RuLaBa2O6 in P-1, triclinic | HSE06 (remark: not the ground state) | calculated largest energy gap near the Fermi level 2.230 eV | calculated highest occupied to lowest unoccupied eigenvalue gap 2.230 eV | highest spin moment of any atom 2.202 μB; vs measured: ordered moment 1.96 μB (powder, for Ru, neutron diffraction)
Ta4SiSe8 in F-43m, (001) surface, 5.2 Å film | HSE06 (remark: doubtful: it includes the strain energy of another functional's geometry) | E_surf 0.24 J m⁻²
NaLi2Ba3SbBi2 in Amm2, orthorhombic | MACE-MPA-0 (machine-learned potential) | bulk elastic modulus 23 GPa
A15 V3Au in Pm-3n, As substituting for Au, 1 in 8 | r2SCAN+SOC | energy of substitution -1.80 eV
rutile-type chromium(IV) oxide (100), 4.4-Å-thick slab | rev-vdW-DF2+U | net magnetic moment μ 0.67 μ_B/atom
YCu4As2 in P42/mnm, (100) surface, 7.3 Å film | PBEsol | E_surf 1.22 J m⁻²
plumbic oxide (010) in Pnnm, orthorhombic, 12.5-Å-thick slab | HSEsol+SOC (remark: doubtful: it includes the strain energy of another functional's geometry) | E_surf 0.96 J m⁻²
Rh3VLa2As4 in P-4m2, tetragonal | PBEsol | density of states within about 0.4 eV of the Fermi energy 0.558 states/eV per atom | spin polarization around the Fermi energy 15.02 % | highest spin moment of any atom 1.526 μB
Mo3TiS4Se2Te2 in Cm, monoclinic | r2SCAN+D3(BJ) (remark: doubtful: the cell and its end members may not have kept one structure) | E_mix (ref. Mo2S2SeTe and Ti2S2SeTe, both Pm) 36.72 meV per atom
Mg5SSe4 in Immm, orthorhombic, Sb on the S site (SbS), 1 out of 7 | PBEsol | net spin magnetization integrated over the cell 1 μB | highest spin moment of any atom 0.313 μB
RhNbBaO6 (11-20) in P312, trigonal, 5.3-Å-thick slab | LDA | ionization energy 5.64 eV
La4Te7 in Cmm2, orthorhombic, neutral vacancy on the La sublattice (VLa), supercell of 33 atoms, under lanthanum-rich conditions | PET-MAD-S 1.6 (machine-learned potential) | ΔEf 5.14 eV
Au5Ta (110) in C2/m, monoclinic, 11.1-Å-thick slab | r2SCAN+rVV10 | workfunction 5.04 eV
PtRh4 (100) in I4/m, tetragonal, 9.0-Å-thick slab | r2SCAN | E_surf 2.58 J m⁻²
HfRuGa in P-62m, (10-10) surface, 12.1 Å film | SevenNet-l3i5 (machine-learned potential) | E_surf 1.45 J m⁻²
Mo2NbSe2Te4 in P3m1, trigonal, I on the Te site (ITe) (site 3 of 4), 1 out of 16 | r2SCAN+rVV10 (remark: doubtful: the cells may differ in a second way, such as a distortion that only some of them made, so their differences needn't come from the stated change) | density of states within about 0.4 eV of the Fermi energy 0.400 states/eV per atom
Ni4PdSc5 in P4/mmm, tetragonal | HSE06 | density of states within about 0.2 eV of the Fermi energy 0.520 states/eV per atom
zirconium triselenide in P21/m, monoclinic, Ge on the Se site (GeSe) (site 2 of 3), 1 out of 24 | HSE06 (remark: doubtful: it includes the strain energy of another functional's geometry) | energy of substitution 1.72 eV
ruthenia (001) in C2/m, monoclinic, 10.8-Å-thick slab | HSE06 | workfunction 5.83 eV; vs measured: RuO2 (P42/mnm): work function 5.1 eV
NiCoSi2 (010) in Pmc21, orthorhombic, 17.3-Å-thick slab | PBEsol | density of states within about 0.2 eV of the Fermi energy 0.426 states/eV per atom
Zn2AgLa (100) in Pnma, orthorhombic, 10.5-Å-thick slab | HISS | calculated band gap 0.00 eV
AlGaAs2 (11-20) in P-3m1, trigonal, 5.6-Å-thick slab | LDA (remark: doubtful: it includes the strain energy of another functional's geometry) | E_surf 0.80 J m⁻²
Pt4SeS5Te2 in P1 | r2SCAN+D3(BJ) | density of states within about 0.4 eV of the Fermi energy 0.201 states/eV per atom | E_mix (ref. Pt2Se3Te and Pt2S3Te, both Cm) 4.593 meV per atom
tetragonal barium tungsten oxide, Ni on the W site (NiW), 1 out of 8 | r2SCAN | energy of substitution 11.01 eV
Al2Cu4TiSc in P4/mmm, tetragonal, neutral vacancy on the Sc sublattice (VSc), 32-atom supercell, referenced to the pure elements | r2SCAN | ΔEf 2.77 eV
Sb6S4Te5 in Cm, monoclinic | r2SCAN+D3(BJ) | average spacing between neighboring layers 10.00 Å
cubic BaSnO3 in Pm-3m, P substituting for Sn, 1 in 8 | LDA (remark: doubtful) | net spin magnetization integrated over the cell 0.000 μB | highest spin moment of any atom 0.000 μB
MoW2S4Te2 in Cm, monoclinic, sheet, thickness of 2 layers | PET-OMat-S+D3(BJ) (machine-learned potential) | cleavage energy 0.57 J m⁻²
NbK2Br2I4 in C2/m, monoclinic | PET-OMAD-S (machine-learned potential) | G_VRH 5.41 GPa | VRH Young's modulus 14.20 GPa | highest phonon frequency at q = 0 for the cell used in the calculation 224.3 cm⁻¹ | Poisson's ratio from the Hill-averaged bulk and shear moduli 0.312 | longitudinal wave velocity of the polycrystalline aggregate 2.129 km s⁻¹ | S-wave velocity of the polycrystalline material 1.112 km s⁻¹
RbBe4As3 in P4/mmm | HSE06 | calculated largest energy gap near the Fermi level 1.090 eV | calculated highest occupied to lowest unoccupied eigenvalue gap 1.090 eV
TaZrBa2O6 in Fm-3m, cubic | SG4 | Poisson's ratio from the Hill-averaged bulk and shear moduli 0.278 | longitudinal wave velocity of the polycrystalline aggregate 6.277 km s⁻¹ | S-wave velocity of the polycrystalline material 3.481 km s⁻¹ | θD from the mean sound velocity 478.4 K
rhombohedral beta-CuCNS, Sb on the C site (SbC), 1 out of 8 | PBE0-1/3 | calculated highest occupied to lowest unoccupied eigenvalue gap 2.709 eV | net spin magnetization integrated over the cell 1 μB | highest spin moment of any atom 0.676 μB